AuGaS2 (P42/m), at the lattice parameters of AuAlS2 | HSE06 (remark: doubtful: two programs disagree under PBEsol) | mean nearest-neighbour (NN) spacing: 2.301 Å | average nearest-neighbor distance at the 4-coordinate Ga site: 2.302 Å
NaCl-type GaTe, under 2 GPa | HISS | atomic volume: 24.1 A^3/atom [expt.: GaTe (C2/m) at ambient pressure: volume 29.94 Å³/atom (diffraction)]
thiourea (CH4N2S) (Pnma), under 2 GPa | HSE06+D3 | calculated bandgap energy: 4.36 eV
Ir8Ni (I4/mmm), uniaxial strain ε = +1.5% along [100] | r²SCAN | DOS within ~0.2 eV of EF: 1.058 states/eV per atom | energy relative to the unstrained structure: 4.882 meV per atom | uniaxial stress (+ tensile, − compressive): 7.298 GPa
Sc6FeAl2 (P-62m) | MACE-MPA-0 (machine-learned potential) | atomic volume: 20.6 A^3/atom
Rb2LiAsF6 (Fm-3m), uniaxial strain ε = -1.2% along [001] | HSE06+BSE | binding energy of the lowest zero-momentum exciton: 1.568 eV | lowest bright exciton energy: 4.699 eV | refractive index at 589 nm including excitonic effects: 1.685
α-WCl6, under 4.5 GPa | r²SCAN+D3(BJ) (remark: doubtful) | me*: 1.03 m₀
Y2Pt2In (Immm) | BEEF-vdW | calculated bandgap energy: 0.00 eV